Formula & Space group & System & experimental value & Method & Volume [Å³/atom] \\
\hline
hexagonal WN$_{2}$ & #187 & +2% uniaxial strain parallel to [1$\bar{1}$00] & unstrained WN2 (R-3m): volume = 13.18 Å³/atom (diffraction) & SevenNet-0 (machine-learned potential) & 9.8 \\